{"compound": "SrZn2InSi", "space_group": "I4mm", "method": "PET-OMat-S (machine-learned potential)", "volume per atom [Å^3/atom]": 22}
{"compound": "V4NiPd", "space_group": "P2/m", "method": "SG4", "volume per atom [Å^3/atom]": 13}
{"compound": "In3AlN4", "space_group": "Amm2", "method": "PET-OMat-S+D3(BJ) (machine-learned potential)", "volume per atom [Å^3/atom]": 14}
{"compound": "InAl2B2N5", "space_group": "Imm2", "method": "PET-OMat-S (machine-learned potential)", "volume per atom [Å^3/atom]": 9}
{"compound": "Zn2Cd3S2Te3", "space_group": "Imm2", "method": "PET-MAD-S 1.6+D3(BJ) (machine-learned potential)", "volume per atom [Å^3/atom]": 28}
{"compound": "Ga2NP", "space_group": "P3m1", "system": "-1.2% biaxial strain in the (10-10) plane", "method": "PET-OMat-S (machine-learned potential)", "volume per atom [Å^3/atom]": 16}
{"compound": "Al2Te3Se2", "space_group": "Cm", "method": "r2SCAN", "volume per atom [Å^3/atom]": 30}
{"compound": "LuMoO4Br", "space_group": "P-1", "system": "-0.8% uniaxial strain along [001]", "method": "PET-OMAD-S (machine-learned potential)", "volume per atom [Å^3/atom]": 17}
{"compound": "KIn4", "space_group": "I4/mmm", "method": "r2SCAN+SOC", "volume per atom [Å^3/atom]": 30}
{"compound": "La4Se3S3", "space_group": "Pmc2_1", "method": "PBEsol", "volume per atom [Å^3/atom]": 26}
{"compound": "Si", "space_group": "C2/m", "experiment": "Si (Fd-3m): volume = 20.02 Å³/atom (diffraction)", "method": "SCC-DFTB (tight binding)", "volume per atom [Å^3/atom]": 21}
{"compound": "CdPb2S3", "space_group": "Immm", "system": "+1.6% biaxial strain in the (001) plane", "method": "WC", "volume per atom [Å^3/atom]": 25}
{"compound": "Cs2PtH2", "space_group": "I4/mmm", "method": "PBEsol", "volume per atom [Å^3/atom]": 25}
{"compound": "Mo2W2Se7S", "space_group": "Cm", "method": "PET-OMAD-S+D3(BJ) (machine-learned potential)", "volume per atom [Å^3/atom]": 18}
{"compound": "MgZn4S2Se3", "space_group": "R3m", "method": "r2SCAN", "volume per atom [Å^3/atom]": 22}
{"compound": "K2CaSnS4", "space_group": "P2/m", "method": "vdW-DF2", "volume per atom [Å^3/atom]": 28}